Within PET-OMat-S (machine-learned potential), Pt4CoAl5 [P4/mmm] is found to have an average volume per atom of 14.1 A^3/atom.
Ru3Ni [Imm2] was studied in GGA-PBEsol, where its frequency of the lowest Γ-point optical mode (negative values denote imaginary frequencies) equals 145.8 1/cm.
Within LDA, CO2 [P42/mnm] (at 1 GPa) (remark: without LO-TO splitting) is found to have a highest-frequency Γ mode without LO–TO splitting of 2393 1/cm. As measured, CO2 (alpha-CO2 (cubic), Pa-3) has a highest zone-centre phonon of 2344 cm⁻¹ (film, 65 K, infrared transmission spectroscopy).
ordered MoTiS1.5Te2.5 [P3m1] was studied in r2SCAN+rVV10, where its theoretical VBM–CBM gap equals 0.00 eV.
Within PET-MAD-S 1.6 (machine-learned potential), KAg2AsCl6 [R-3] is found to have a G_Hill of 6.75 GPa, a modulus of elasticity (Hill average) of 17.82 GPa, a VRH Poisson's ratio of 0.321, a longitudinal sound velocity vl (polycrystalline) of 2.857 km s⁻¹, a polycrystalline transverse sound velocity of 1.468 km s⁻¹ and a Debye temperature (elastic) of 159.8 K.
MnB4 (manganese tetraboride) [Immm] (↑↑↓) was studied in WC (remark: doubtful: it includes the strain energy of another functional's geometry), where its energy relative to the ferromagnetically initialized state equals -4.999 meV per Mn atom.
Pb5HgSe6 [C2/m] (-0.75% (001) biaxial strain) was studied in PET-OMAD-S (machine-learned potential), where its average volume per atom equals 27.3 A^3/atom.
K2SnBrI3 [I4mm] was studied in PET-OMat-S (machine-learned potential), where its enthalpy of formation equals -1.20 eV atom⁻¹.
Within PBEsol+DMFT, CaRhC [P42/mmc] is found to have a theoretical VBM–CBM gap of 0.00 eV.
Within HSE, Ni5PdAl2 [I4/mmm] is found to have a theoretical VBM–CBM gap of 0.00 eV.
KTlBiH [P3m1] (lattice parameters set to KInBiH values) was studied in r2SCAN50 (remark: doubtful), where its theoretical VBM–CBM gap equals 1.89 eV.
AgIrS2 [P-3m1] was studied in r2SCAN+D3(BJ) (remark: without LO-TO splitting), where its highest-frequency Γ mode without LO–TO splitting equals 338 1/cm.
YAsO4 [I41/amd] was studied in r²SCAN, where its theoretical VBM–CBM gap equals 0.00 eV.
ordered YP0.2As0.8 [Immm] (+2.4% (001) biaxial strain) was studied in r²SCAN, where its average volume per atom equals 25.2 A^3/atom.
CaO6Cl2 [C2/c] was studied in DD-r2SCANH, where its theoretical VBM–CBM gap equals 8.92 eV.
SnInO4 [I-4m2] (-2.4% (110) biaxial strain) was studied in GGA-PBEsol, where its density of states within about 0.2 eV of the Fermi energy equals 1.139 states/eV per atom, its energy difference ΔE with respect to the unstrained lattice equals 4.632 meV/atom and its mean in-plane stress (negative in compression) equals -2.096 GPa.